1. Ba₂Fe₂OSe₂F₂ (1 0 0) surface (I4/mmm), t_film = 6.2 Å: DFT-PBEsol work function 2.97 eV
2. In2HfSiO7 (Cm): DFT-HSE06 calculated band gap 4.44 eV
3. β-MgMoO4 (C2/m), W substituting for Mo (site 2 of 2), 1 in 4: DFT (LDA) calculated widest gap near the Fermi level 3.844 eV, calculated gap between filled and empty levels 3.844 eV [experiment: MgMoO4 (C2/m): optical gap = 4.97 eV (the energy at which the edge's Urbach tails converge, from 100 to 500 K, by optical absorption, on a single crystal)]
4. YTaN₂O (Pmc2₁): DFT-HSE06 lattice constant a 7.846 Å, lattice constant b 5.493 Å, lattice constant c 5.677 Å, density 8.521 g/cm³, mean distance to the nearest neighbour 2.063 Å, shortest distance between two atoms 1.959 Å
5. Sr₂CuPAs (Cmc2₁): DFT-HSE06 (remark: doubtful: it includes the strain energy of another functional's geometry) energy of formation -0.88 eV per atom
6. CoAgRu (P2/m): DFT-r2SCAN net moment 1.09 μB per atom
7. Ba₂SrRuO₅ (Immm): OFR2 (remark: doubtful: it includes the strain energy of another functional's geometry) energy of formation -2.25 eV per atom
8. Ti₅Rh₃ (Im3̄m), substitutional cobalt impurity at the rhodium site (Co_Rh), 1 in every 12 substituted: DFT-HSE06 density of states within about 0.4 eV of the Fermi level 0.846 states/eV per atom
9. YHf₄Ru₅ (1 1 0) surface (P4/mmm), t_film = 9.1 Å: DFT-r2SCAN work function 4.23 eV
10. Cu3Au-type TiIr₃, substitutional platinum impurity at the titanium site (Pt_Ti), 1 in every 8 substituted: DFT (LDA) density of states within about 0.4 eV of the Fermi level 0.765 states/eV per atom
11. SrCuGa₂Al (I4̄m2), substitutional nickel impurity at the copper site (Ni_Cu), 1 in every 5 substituted: DFT-PBEsol substitution energy -0.12 eV
12. Ba4Ir2O9 (P-3m1): DFT (LDA) (remark: doubtful: it includes the strain energy of another functional's geometry) energy of formation -2.31 eV per atom
13. FrNaH2 (P4/nmm), neutral Na vacancy, 32-atom cell, from the pure elements: r²SCAN+rVV10 (remark: doubtful: the cell's symmetry or starting geometry may have kept it from a lower structure) defect formation energy 3.05 eV
14. FeV₂O₄ (Fd3̄m): HISS largest spin moment on one atom 3.400 μB
15. trirutile MgBi₂O₆, substitutional gold impurity at the magnesium site (Au_Mg), 1 in every 4 substituted: MS-PBEl (remark: doubtful: it includes the strain energy of another functional's geometry) substitution energy 6.38 eV
16. RbLuPo₂ (R3̄m): DFT-r2SCAN bulk modulus 27 GPa
17. Co₂PtSi₂ (1 0 0) surface (P4/mbm), t_film = 13.2 Å: DFT-HSE06 (remark: doubtful: it includes the strain energy of another functional's geometry) surface energy 2.17 J/m²
18. Hf₅CoZn₄ (1 1 0) surface (P4/mmm), t_film = 6.8 Å: DFT-PBEsol surface energy 1.93 J/m²
19. MnAu₂Al (P4/mmm), neutral manganese-site vacancy (V_Mn), supercell size: 32 atoms: r²SCAN+rVV10 (remark: not the ground state) density of states within about 0.4 eV of the Fermi level 0.387 states/eV per atom, spin polarisation near the Fermi level -24.86 %, net spin moment of the cell 29.87 μB, largest spin moment on one atom 4.307 μB
20. Ba₂Au (I4/mmm): r²SCAN+D3(BJ)-ATM+SOC density of states within about 0.4 eV of the Fermi level 0.888 states/eV per atom
21. Y₂Au₂Bi (1 0 0) surface (P4/mbm), t_film = 11.8 Å: DFT-HSE06 (remark: doubtful: it includes the strain energy of another functional's geometry) surface energy 1.07 J/m²
22. α-rubidium telluride (0 1 0) surface, t_film = 11.0 Å: DFT-HSE06 electron affinity 1.43 eV [experiment: Rb2Te (phase not stated): electron affinity = 0.5 eV]
23. Au5Sn (R32): SG4 density of states within about 0.4 eV of the Fermi level 0.283 states/eV per atom
24. Ba4SO3 (Cmce): DFT-r2SCAN energy of mixing from BaO and BaS in the P63/mmc structure 113.6 meV/atom